[hybrid DFT (HSE06)] tetragonal Al-Nb-W compound AlNb2W3 (#123): volume per atom = 16.3 Å^3/atom
[DFT (r2SCAN)] In4Ga3P3As4 (R3m), -1.5% uniaxial strain along [0001]: mean transverse normal strain = 0.342 %
[PET-MAD-S 1.6 (machine-learned potential)] theta-Al2O3 (C2/m), +1% biaxial strain in the (001) plane: volume per atom = 9.5 Å^3/atom; vs experiment: unstrained Al2O3 (C2/m): volume 9.37 Å³/atom (diffraction)
[hybrid DFT (HSE06)] rhombohedral In4NP3 (#160), +3% biaxial strain in the (0001) plane: volume per atom = 24.0 Å^3/atom
[DFT-PBEsol] Cu2Sb-type MnAlGe, -1% biaxial strain in the (110) plane: density of states within about 0.2 eV of the Fermi energy = 0.570 states/eV per atom, degree of spin polarisation around EF = -53.74 %, highest spin moment of any atom = 1.756 μ_B, total energy per atom referenced to zero strain = 2.880 meV/atom, half-trace of the in-plane stress tensor (compression negative) = -3.118 GPa; vs experiment: unstrained MnAlGe (P4/nmm): ordered moment 1.4 μB (powder, for Mn, neutron diffraction)
[PBEsol+DMFT] NbCrN (P4/nmm), +4.5% shear strain between [100] and [001]: maximum long-time d-shell magnetic moment in the paramagnetic phase = 0.092 μ_B, max. instantaneous d moment = 1.917 μ_B, quasiparticle mass enhancement factor m*/mb = 1.225
[DFT-PBEsol] α-TeO2, +1.2% uniaxial strain along [100]: total energy per atom referenced to zero strain = 0.181 meV/atom, uniaxial normal stress (compression negative) = 0.342 GPa
[LDA+U] rhombohedral CaZnO2 (calcium zinc oxide) (#166): computed VBM–CBM gap = 2.26 eV